Within r²SCAN, neutral antisite tellurium on the mercury sublattice (Te_Hg) (site 1 of 2) in CuHg2GaTe4 (I-4, no. 82) (32-atom simulation cell, with respect to the elemental phases) (remark: doubtful) is found to have a formation enthalpy of 1.7 eV.
Within r²SCAN, quaternary Heusler TiFeCoSn (110) (film 8.5 angstroms in thickness) (remark: doubtful) is found to have an E_surf of 1.6 J/m2.
Mg2NiO3 (P-3m1, no. 164) was studied in HSE, where its a equals 2.972 Å, its lattice constant c equals 7.221 Å, its D_calc equals 4.669 g/cc, its mean nearest-neighbor separation equals 2.091 Å and its shortest interatomic contact equals 2.087 Å.
Within r2SCAN+D3(BJ)-ATM, neutral antisite nitrogen on the carbon sublattice (N_C) (site 2 of 2) in Ta4WC2N3 (Cm, no. 8) (30-atom simulation cell, with respect to the elemental phases) is found to have a formation enthalpy of -1.9 eV.
The neutral aluminum vacancy (V_Al) (site 2 of 3) in WAl3 (Pmm2, no. 25) (32-atom cell, W-rich growth conditions) was studied in r2SCAN+SOC (remark: doubtful: it includes the strain energy of another functional's geometry), where its formation enthalpy equals 1.9 eV.
Within GGA-PBEsol, AgZnPS3O (P1) is found to have a heat of formation of -0.7 eV per atom.
The (110) surface of wolframite-type ScNbO4 (P2/c) (7.3 Å film) was studied in r²SCAN, where its computed minimum vertical band gap equals 3.451 eV. In experiments on bulk ScNbO4 (monoclinic wolframite-type, P2/c), the band gap is 4.8 eV (powder, UV-vis diffuse reflectance).
An iron atom occupying a tantalum lattice site (Fe_Ta) in 2H-tantalum(IV) selenide (1/8 substitution) was studied in HSE, where its DOS within ~0.4 eV of EF equals 0.267 states/eV per atom, its spin polarization P close to the Fermi level equals -22.48 %, its total magnetic moment per cell equals 3.36 μ_B and its largest atomic spin magnetic moment equals 2.849 μ_B.
Neutral antisite aluminum on the iridium sublattice (Al_Ir) (8-fold site) in TaIr5Al4 (P4/mmm, no. 123) (40-atom simulation cell, with respect to the elemental phases) was studied in HSE (remark: doubtful: it includes the strain energy of another functional's geometry), where its formation enthalpy equals 2.9 eV.
hafnium triselenide (P21/m, no. 11) was studied in r2SCAN+D3(BJ), where its a equals 5.397 Å, its b-axis length equals 3.723 Å and its lattice constant c equals 9.456 Å. In experiments on it, a = 5.379 Å (295 K, powder X-ray diffraction, on the paper's own axes).
Within LDA, MgSn5 (P-62m, no. 189) is found to have a DOS within ~0.2 eV of EF of 0.519 states/eV per atom.
Within r2SCAN+D3(BJ)-ATM, a neutral Y interstitial in Y3Pt4Ge4 (C2/m) (33-atom cell, from the pure elements) (remark: doubtful: it includes the strain energy of another functional's geometry) is found to have a formation enthalpy of 2.0 eV.
Within GGA-PBEsol, PdIn2 (Fm-3m) is found to have a minimum optical phonon frequency ω_min at the Γ point (imaginary modes negative) of 130.9 cm-1.
lead orthogermanate (Fddd, no. 70) was studied in r²SCAN, where its conduction-band effective mass equals 0.54 m_e.
Within HSE12s, the neutral yttrium vacancy (V_Y) (next to 7 Ga and 1 Zn) in Y3ZnGa2 (P-3m1, no. 164) (cell size N_atoms = 36) is found to have a DOS within ~0.4 eV of EF of 0.494 states/eV per atom.
Within GGA-PBEsol, Cd2GeAs4 (Pnma) is found to have a heat of formation of 0.0 eV per atom.